Calculations on Pt5 S8 Se2 (P-3m1) with HSE06+D3 yield a mean atomic volume of 19.2 Å3/atom.

With MACE-MPA-0 (machine-learned potential), we obtain for Pt3AuZn4 (P4/mmm) (+1.5% uniaxial strain along [100]) a mean atomic volume of 15.0 Å3/atom.

Calculations on Al2 La1 Lu1 O6 (P-3m1) with PET-OMat-S (machine-learned potential) yield a mean atomic volume of 12.5 Å3/atom.

Calculations on Co1 Mn1 Ni14 (Amm2) (-3.6% strain applied along the [010] axis) with PET-OMat-S (machine-learned potential) yield a mean atomic volume of 10.7 Å3/atom.

With HSE06 hybrid DFT, we obtain for Al1 Co2 Cu2 Ir1 (Imm2) (external pressure of 6 GPa) (remark: doubtful) a mean atomic volume of 12.5 Å3/atom.

With PET-OMat-S (machine-learned potential), we obtain for Br4 Cs1 Cu2 Tl1 (I222) a mean atomic volume of 37.6 Å3/atom.

With DFT-LDA, we obtain for Fe2Co2Al (R-3m) a mean atomic volume of 10.7 Å3/atom.

With r2SCAN meta-GGA, we obtain for Cu2 S2 Se1 Sn1 (Cmc21) a mean atomic volume of 21.0 Å3/atom.

With r2SCAN meta-GGA, we obtain for Ti5Rh (C2/m) a mean atomic volume of 16.2 Å3/atom.

With DFT-LDA, we obtain for SrWNiAs2 (I-4m2) a mean atomic volume of 19.0 Å3/atom.

Calculations on CsCdInP2 (C2/m) with r2SCAN meta-GGA yield a mean atomic volume of 31.0 Å3/atom.

Calculations on Au1 Co1 Cu1 Ni2 (P4mm) with DFT (PBEsol) yield a mean atomic volume of 12.0 Å3/atom.

Calculations on Pt2 S4 Se2 Sn1 (P3m1) (ε_biax = +0.75% in the (0001) plane) with HSE06+D3 yield a mean atomic volume of 21.1 Å3/atom.

With HISS, we obtain for La4 Mo1 Sb1 Se2 (P2/m) a mean atomic volume of 30.9 Å3/atom.

With r2SCAN+D3(BJ), we obtain for C8H6N2O2S4 (P-1) a mean atomic volume of 12.2 Å3/atom. Experimentally, it has a volume of 12.81 Å³/atom (298 K, diffraction).

With r2SCAN meta-GGA, we obtain for Mg1 O1 Zn3 (Pm-3m) a mean atomic volume of 15.3 Å3/atom.

Calculations on Mn1 Pd1 (P4/mmm) (ε_biax = +3% in the (001) plane) with DFT-LDA (remark: not the ground state) yield a mean atomic volume of 13.9 Å3/atom. Experimentally, unstrained Mn1 Pd1 (P4/mmm) has a volume of 14.84 Å³/atom (diffraction).

With DFT (PBEsol), we obtain for FeB2 (iron diboride) (P6/mmm) a mean atomic volume of 7.1 Å3/atom. Measurements on FeB2 (P6/mmm) find a volume of 8.12 Å³/atom (diffraction).

With SG4, we obtain for Nb1 Ta1 W2 (Pmmm) (ε_biax = +3% in the (001) plane) a mean atomic volume of 17.0 Å3/atom.

Calculations on Sb2 Zn1 Zr6 (P-62m) (external pressure of 2 GPa) with PET-OMat-S (machine-learned potential) yield a mean atomic volume of 21.7 Å3/atom.

With SCAN+rVV10, we obtain for AgGaS2 (silver thiogallate) (P3m1) (-1.5% strain applied along the [11-20] axis) a mean atomic volume of 19.2 Å3/atom. Experiment gives unstrained AgGaS2 (I-42d) a volume of 21.15 Å³/atom (diffraction).

With PET-OMAD-S (machine-learned potential), we obtain for Ag3 Cu1 Se2 (R32) (ε_biax = -0.5% in the (11-20) plane) a mean atomic volume of 20.2 Å3/atom.

With MACE-MPA-0 (machine-learned potential), we obtain for Ba1 S4 Ti1 (C2/c) (ε_biax = +2% in the (100) plane) a mean atomic volume of 28.5 Å3/atom.

Calculations on Al1 Ga4 P5 (I-4m2) with r2SCAN meta-GGA yield a mean atomic volume of 20.3 Å3/atom.

Calculations on Al1 Ba2 Bi1 O6 (Fm-3m) with r2SCAN+rVV10 yield a mean atomic volume of 13.4 Å3/atom.

With vdW-DF2, we obtain for rhombohedral graphite (C) (R-3m) (-0.75% uniaxial strain along [11-20]) a mean atomic volume of 9.3 Å3/atom. Experiment gives unstrained C (R-3m) a volume of 8.74 Å³/atom (diffraction).

Calculations on CrB-type molybdenum monoboride (-0.8% strain applied along the [010] axis) with r2SCAN+D3(BJ)-ATM yield a mean atomic volume of 10.2 Å3/atom. As measured, unstrained MoB (I41/amd) has a volume of 10.23 Å³/atom (diffraction).

With OFR2, we obtain for YLu2Au3 (P4/mmm) a mean atomic volume of 21.5 Å3/atom.

With r2SCAN meta-GGA, we obtain for Mo3 Ti4 (C2/m) (ε_biax = -3% in the (100) plane) a mean atomic volume of 15.8 Å3/atom.

With DFT-LDA, we obtain for tetragonal stannous oxide (-1.2% strain applied along the [110] axis) a mean atomic volume of 16.5 Å3/atom. Measurements on unstrained SnO (P4/nmm) find a volume of 18.13 Å³/atom (296 K, diffraction).

Calculations on RbCdInI4Br2 (C2) (+0.75% biaxial strain in the (001) plane) with DFT (PBEsol) yield a mean atomic volume of 41.3 Å3/atom.

With r2SCAN meta-GGA, we obtain for Ca4 Mg1 Te5 (R-3m) (external pressure of 6 GPa) a mean atomic volume of 27.9 Å3/atom.